{"compound": "PtSi3P2", "space_group": "P1, No. 1", "method": "HSE06", "calculated min. direct gap [eV]": 1.71}
{"compound": "PtS", "space_group": "P42/m, No. 84", "experiment": "PtS (P42/mmc): optical gap = 0.8 eV (298 K); PtS (cooperite, tetragonal, P42/mmc): density = 10.04 g/cm³", "method": "HSE06", "calculated min. direct gap [eV]": 1.39, "calculated band gap including spin-orbit coupling [eV]": 1.21, "density [g cm⁻³]": 11.05, "energy relative to competing phases [meV atom⁻¹]": 53}
{"compound": "Ra3Sb4", "space_group": "Fdd2, No. 43", "method": "HSE06", "calculated min. direct gap [eV]": 0.98, "calculated band gap including spin-orbit coupling [eV]": 0.89}
{"compound": "Ba3Te4O11", "space_group": "P-1, No. 2", "method": "HSE06", "calculated min. direct gap [eV]": 4.48}
{"compound": "KCuSe", "space_group": "P63/mmc", "method": "HSE06", "calculated min. direct gap [eV]": 1.35, "calculated band gap including spin-orbit coupling [eV]": 1.30}
{"compound": "TiFe2Ba3O8", "space_group": "Ama2, No. 40", "method": "r2SCAN+U", "calculated min. direct gap [eV]": 2.13}
{"compound": "delta-ULu6O12", "method": "HSE06", "calculated min. direct gap [eV]": 3.63}
{"compound": "Pb2MoO5", "space_group": "C2/m", "experiment": "band gap = 4.25 eV (single crystal, optical absorption edge), density = 7.1 g/cm³ (single crystal)", "method": "HSEsol", "calculated min. direct gap [eV]": 4.06, "calculated band gap including spin-orbit coupling [eV]": 3.67, "density [g cm⁻³]": 7.16, "energy relative to competing phases [meV atom⁻¹]": -3}
{"compound": "CsYCdSe3", "space_group": "Cmcm", "experiment": "optical gap = 2.54 eV (for light along the 11.1 Å axis, at an unstated temperature, by optical absorption, on a single crystal)", "method": "HSE06", "calculated min. direct gap [eV]": 3.14}
{"compound": "N2S3O5", "space_group": "P21/c, No. 14", "method": "HSE06", "calculated min. direct gap [eV]": 4.02}
{"compound": "Bi3SbO7", "space_group": "P-1", "experiment": "band gap = 2.71 eV (powder, UV-vis diffuse reflectance)", "method": "HSE06", "calculated min. direct gap [eV]": 3.61, "calculated band gap including spin-orbit coupling [eV]": 3.27}
{"compound": "BaAs2", "space_group": "Pc", "method": "HSE06", "calculated min. direct gap [eV]": 0.85}